Computed values

Crystal, Space group, System, Theory, Remark, Theoretical band gap [eV], expt.
Ag1 Al2 As1 Te2, I-4m2, -, HSE06 hybrid DFT, -, 1.67, -
H6 Li1 Na2 Rh1, P-3m1, +1.6% biaxial strain parallel to (0001), HSE06 hybrid DFT, -, 4.07, -
Si2 Zr1, Cmcm, "(001) in-plane biaxial strain of -3%, no out-of-plane cell relaxation", HSE06 hybrid DFT, -, 0.00, "unstrained Si2 Zr1 (Cmcm): band gap = 0 eV (metallic, no gap)"
Ga1 In1 O7 Zn4, P63/mmc, -1.2% biaxial strain parallel to (0001), DD-r²SCANH, -, 3.77, "Ga1 In1 O7 Zn4 (amorphous): optical gap = 2.85 eV (298 K, nominal target composition, film Zn content differs, Tauc plot)"
V2Se, P4/nmm, on the lattice of Ta2Se, PBEsol+DMFT, -, 0.00, -
Ag1 Au1 Ga2 Zr8, P422, -, DFT (PBEsol), -, 0.00, -
Ba1 Cu2 Ge1 Se4, I222, "(001) in-plane biaxial strain of +1.5%, no out-of-plane cell relaxation", DFT (PBEsol), doubtful: the gap is so narrow that the bands may be crossed or inverted, 0.05, "unstrained Ba1 Cu2 Ge1 Se4 (P31): band gap = 1.91 eV (powder, optical)"
WIrCuAl3, P2/m, -, HSE06 hybrid DFT, -, 0.00, -